[the RPA on a reaction (on r²SCAN's orbitals)] AlFeLiH6 [P63]: mean energy to give off all its H2 by the RPA = 0.41 eV per molecule
[r²SCAN+U] TaMnLaSrO6 [Pc]: magnetic moment = 0.0 μB/atom
[r²SCAN+rVV10] chalcopyrite copper aluminum disulfide: density = 3.53 g/cm³, cohesive energy = 4.48 eV/atom [observed: density = 3.45 g/cm³]
[the RPA on the spins' coupling (on r²SCAN+U's orbitals)] VHfO4 [C2/m] (remark: too small to rank the orders): lead of parallel spins by the RPA = 0.0 meV per magnetic atom
[PBEsol+DMFT at 600 K with a fixed double counting] Ga3Mn2 [I4/mmm]: magnetic ions' share of the states at the poorer edge of the gap by DMFT, taken as 0 if there is no gap or a wide band sets it = 0.00 %, mean lasting moment of the Mn atoms by DMFT = 2.92 μB
[r²SCAN+rVV10] β-PbO [Pbcm]: volume = 19 Å³/atom [observed: volume = 19.22 Å³/atom (diffraction)]
[r2SCAN meta-GGA] SnCoY [Pnma], (2 0 1)-oriented surface: work function = 3.8 eV
[HSE06 hybrid DFT] HgZn2Te3 [Cc]: theoretical band gap = 1.4 eV
[r2SCAN meta-GGA] Mg2TeO5 [C2/c]: shear modulus = 75 GPa, Young's modulus = 190 GPa
[r²SCAN+rVV10, harmonic] BaB2S4 [Cc]: lowest optical phonon at Γ (negative if imaginary) by r2SCAN = 65 cm⁻¹, highest phonon at Γ without the LO shift by r2SCAN = 909 cm⁻¹, lowest phonon among the waves that double the cell (negative if imaginary) by r2SCAN = 26 cm⁻¹, most imaginary phonon (negative, or 0 if there is none) by r2SCAN = 0 cm⁻¹, top of the phonon spectrum by r2SCAN = 918 cm⁻¹, mean phonon frequency by r2SCAN = 348 cm⁻¹
[r2SCAN meta-GGA] AlInSr [C2/m]: density = 4.63 g/cm³, energy above competing phases = 15 meV/atom, cohesive energy = 3.04 eV/atom, states at Fermi level = 0.24 per eV per atom
[diffusion Monte Carlo on cohesion (with LDA's fixed nodes, against r²SCAN+rVV10)] Na6BaI8 [Fm-3m]: correction by diffusion Monte Carlo to the cohesive energy = 0.00 eV per atom